DFT results

At the MACE-MPA-0 (machine-learned potential) level, Zr2AlIn [I4/mmm] (remark: without LO-TO splitting) shows an ω_max(Γ) of 217 cm^-1.
At the PBEsol level, gallium aluminum nitride (GaAl3N4) [P-4m2] (remark: without LO-TO splitting) shows an ω_max(Γ) of 811 cm^-1.
According to r²SCAN, hafnium antimonide (HfSb2) [I4/mcm] (remark: without LO-TO splitting) has an ω_max(Γ) of 196 cm^-1.
At the PBEsol level, the W-Co compound WCo2 [Immm] (remark: without LO-TO splitting) shows an ω_max(Γ) of 240 cm^-1.
At the PBEsol level, scandium gallium aluminum nitride (ScGaAl2N4) [Pmm2] ((001) biaxial strain, ε = +2%) (remark: without LO-TO splitting) shows an ω_max(Γ) of 694 cm^-1.
At the PBEsol level, Cu2HgTiSSe3 [Cm] (remark: without LO-TO splitting) shows an ω_max(Γ) of 393 cm^-1.
According to Stillinger-Weber (force field), cadmium mercury telluride (CdHg5Te6) [P3m1] (+1.6% axial strain along [0001] at fixed cross-section) (remark: without LO-TO splitting) has an ω_max(Γ) of 195 cm^-1.
At the PBEsol level, Mg5Zn2O7 [I4/mmm] (at 5 GPa) (remark: without LO-TO splitting) shows an ω_max(Γ) of 673 cm^-1.
At the Tersoff (force field) level, Ge3Si7 [Imm2] (+0.5% uniaxial strain along [010]) (remark: without LO-TO splitting) shows an ω_max(Γ) of 522 cm^-1. When Ge3Si7 (alloy, Fd-3m) is measured, the highest zone-centre phonon is 499 cm⁻¹ (film, Raman).
At the MACE-MPA-0 (machine-learned potential) level, iron germanide (FeGe2) [I4/mcm] (P = 9 GPa) (remark: without LO-TO splitting) shows an ω_max(Γ) of 306 cm^-1.
According to HSE06, CdMg3S2Te2 [Pm] (remark: without LO-TO splitting) has an ω_max(Γ) of 347 cm^-1.
At the r²SCAN level, cesium calcium phosphide (CsCaP) [P4/nmm] (P = 8 GPa) (remark: without LO-TO splitting) shows an ω_max(Γ) of 315 cm^-1.